First-principles data

Crystal; Space group; System; Method; Remark; Result; measured
NiIn2SnO6; P-6m2; -; optB88-vdW; -; DOS within ~0.2 eV of EF 0.138 states/eV per atom; -
rocksalt GeS; -; -; DFT-LDA; -; cell volume per atom 18.5 Å³/atom; GeS (Pnma): volume = 20.48 Å³/atom (diffraction)
BaHf3O6; R32; -; DFT (PBEsol); -; cell volume per atom 13.3 Å³/atom; -
FeCoNi2; C2/m; -; SevenNet-l3i5 (machine-learned potential); -; lowest q = 0 optical phonon frequency ν_opt (minus sign if imaginary) 127.5 cm⁻¹; -
LuYO3; P3m1; -; SevenNet-l3i5 (machine-learned potential); without LO-TO splitting; highest optical phonon frequency at Γ 502 cm⁻¹; -
Ge3Si; P-3m1; +2% biaxial strain in the (11-20) plane, other dimensions held; DFT-LDA; -; calculated VBM–CBM gap 0.00 eV; -
SiPb; P63mc; -; vdW-DF; -; cell volume per atom 33.2 Å³/atom; -
half-Heusler LiCdP; F-43m; -; PBE+D3; -; cell volume per atom 18.4 Å³/atom; -
chalcopyrite ZnGeP2; -; -; DFT (PBE); -; harmonic mean of the directional hole effective masses 0.194 m0; hole mass = 0.5 m_e (260 to 430 K, transport)
MnSnBi; Fmmm; -1.5% (010) biaxial strain; MACE-MPA-0 (machine-learned potential); -; "energy relative to the unstrained structure 3.414 meV/atom; average in-plane stress (σxx + σyy)/2 (tensile > 0) -1.679 GPa"; -
ordered Ge0.25Si0.75O2; C2; -2.4% (100) biaxial strain; DFT (PBEsol); -; calculated VBM–CBM gap 4.76 eV; -
Nb3Mo3PtAl; R3; [0001] axis strained uniaxially by -2%; PET-OMAD-S (machine-learned potential); -; cell volume per atom 15.9 Å³/atom; -
FeCl2; C2/m; under biaxial strain of +3% in the (001) plane, other dimensions fixed; DFT (PBEsol); not the ground state; largest local magnetic moment (spin contribution) 3.375 μB; unstrained FeCl2 (hexagonal, R-3m): ordered moment = 4.4 μB (for Fe, neutron diffraction)
rocksalt TiN; -; [111] axis strained uniaxially by +1%; DFT (PBE); -; cell volume per atom 9.6 Å³/atom; unstrained TiN (Fm-3m): volume = 9.49 Å³/atom (diffraction)
BiSbSe3; Pnma; -; PBEsol+D3(BJ)-ATM; -; calculated Eg (direct) 0.786 eV; -
Sr2BiTaO6; I4/m; -; PBE0@PBE; -; calculated VBM–CBM gap 4.41 eV; -